| Crystal | Space group | Case | experiment | Functional | Cell volume per atom [Å^3/atom] |
|---|---|---|---|---|---|
| rubidium tantalum manganese fluoride (Rb2TaMnF6) | Fm-3m | - | - | DFT-r2SCAN | 15.8 |
| Nb4TiCN4 | P-6m2 | - | - | r2SCAN-L | 10.8 |
| TiSe2 | Pbcn | - | TiSe2 (P-3m1): volume = 21.80 Å³/atom (diffraction) | PET-OMAD-S (machine-learned potential) | 20.8 |
| intermetallic Ta3Mn2Fe | P4/mmm | - | - | DFT-r2SCAN | 14.2 |
| TiRh2 | Cmmm | -0.5% biaxial strain in the (001) plane | - | DFT-PBEsol | 13.9 |
| Ag2GeTe3 | Cmc21 | - | - | DFT-r2SCAN | 31.4 |
| beryllium zinc telluride (BeZn2Te3) | P3m1 | under 0.5 GPa | - | r2SCAN+SOC | 26.4 |
| TiIr | P4/mmm | - | volume = 15.21 Å³/atom (diffraction) | DFT-r2SCAN | 14.9 |
| ordered Sn0.8Ge0.2Se | I4 | - | - | DFT-r2SCAN | 26.8 |
| ordered AlSiAs0.25P0.75 | Cm | - | - | DFT-PBEsol | 20.8 |
| Si5C | P-6m2 | - | - | DFT-PBEsol | 16.5 |
| indium gallium magnesium oxide (InGaMgO4) | R3m | - | - | DFT-r2SCAN | 11.6 |
| ordered Sn0.4Ge0.6 | Imm2 | - | - | SevenNet-l3i5 (machine-learned potential) | 28.1 |
| beta-NaFeO2-type ZnGeN2 | - | +1% uniaxial strain parallel to [100] | unstrained ZnGeN2 (Pna21): volume = 11.40 Å³/atom (diffraction) | PET-MAD-S 1.6 (machine-learned potential) | 11.4 |
| TiZrSnS6 | Cm | +0.8% biaxial strain in the (001) plane | - | rVV10 | 22.7 |
| NaAlAsH | P63mc | - | - | PET-OMAD-S (machine-learned potential) | 18.5 |
| calcium lanthanum tantalum selenide (Ca2LaTaSe6) | R-3 | - | - | DFT-PBEsol | 27.9 |
| BaGeF4 | P4/mmm | - | - | SevenNet-l3i5 (machine-learned potential) | 17.0 |
| intermetallic LaAuZn2Ga | I-4m2 | - | - | DFT (LDA) | 19.0 |
| AgLiHgSiTe4 | I-4 | - | - | DFT-HSE06 | 31.0 |
| intermetallic ZrAuIn | F-43m | (111) in-plane biaxial strain of -1.5% | - | DFT-PBEsol | 21.6 |
| Zn4SeSPo2 | I-4 | +3% uniaxial strain along [110] | - | HSEsol | 25.6 |
| ordered Mg0.75Cd0.25Te0.25S0.75 | R3m | +1% uniaxial strain parallel to [11-20] | - | SCAN+rVV10 | 25.4 |
| cesium aluminum sulfide (CsAlS2) | Ama2 | - | - | DFT-r2SCAN | 34.8 |
| rock-salt GeSe | Fm-3m | - | GeSe (Pnma): volume = 22.57 Å³/atom (diffraction) | DFT-HSE06 | 22.3 |
| LuGeBi | Cmcm | - | - | PBEsol+U+D3(BJ) | 22.6 |
| intermetallic CaAuLi | Cm | - | - | DFT-PBEsol | 21.3 |
| ordered Mg0.2Cd0.2Zn0.6S | R3m | - | - | r2SCAN+D3(BJ) | 20.9 |
| vanadium titanium tin carbide (VTiSn2C4) | P3m1 | - | - | PET-OMat-S (machine-learned potential) | 14.5 |
| rhenium boride (ReB) | Pnma | - | - | DFT-r2SCAN | 10.2 |
| lanthanum iridium phosphide (LaIrP) | I41md | - | - | vdW-DF-cx | 20.4 |
| γ'-MoC | P63/mmc | - | - | r2SCAN+SOC | 10.4 |